Compound & Space group & System & Method & Remark & Result & measured \\
\hline
WCuAl$_{10}$ & R$\bar{3}$, rhombohedral & - & PET-OMat-S (machine-learned potential) & - & elastic constant C44 20.28 GPa; Poisson's ratio (Hill average) 0.365; longitudinal speed of sound in a polycrystal 5.621 km/s; transverse speed of sound in a polycrystal 2.593 km/s; elastic Debye temperature 347.3 K & - \\
rutile tin dioxide & P4$_2$/mnm, tetragonal & +2% biaxial strain in the (001) plane & rigid-ion Morse (force field) & - & volume 12 Å³/atom & unstrained SnO2 (P42/mnm): volume = 11.92 Å³/atom (diffraction) \\
zinc blende gallium phosphide & - & +1.5% shear strain between [110] and [001] & PBEsol+D3(BJ) & without LO-TO splitting & highest zone-center phonon frequency 378 cm-1 & unstrained GaP (zinc blende, F-43m): highest zone-centre phonon = 367 cm⁻¹ (Raman spectroscopy) \\
ZnGaAlO$_4$ & Imma, orthorhombic & +1.5% biaxial strain in the (100) plane & r2SCAN meta-GGA & - & computed smallest direct gap 3.692 eV & - \\
scandium aluminate (ScAlO$_3$) & R3c, rhombohedral & - & SevenNet-l3i5 (machine-learned potential) & - & volume 10 Å³/atom & ScAlO3 (Pnma): volume = 9.30 Å³/atom (diffraction) \\
Mg$_2$TiGeO$_6$ & R3, rhombohedral & +1.5% biaxial strain in the (0001) plane, other dimensions held & DFT (PBEsol) & - & mean electron effective mass 1.30 m_e & - \\
MoPtS$_4$ & P$\bar{6}$m2, hexagonal & -1.6% uniaxial strain along [11-20] & PBE+D3(BJ) & - & lattice constant c 11.80 Å; density 6.525 g/cm³; mean distance to the nearest neighbour 2.406 Å; shortest distance from S to its first shell of neighbours 2.398 Å; longest distance from S to its first shell of neighbours 2.431 Å; mean transverse strain 0.545 % & - \\
Ta$_2$Nb$_3$P$_5$ & P$\bar{6}$m2, hexagonal & - & HSE06 hybrid DFT & - & computed band gap 0.0 eV & - \\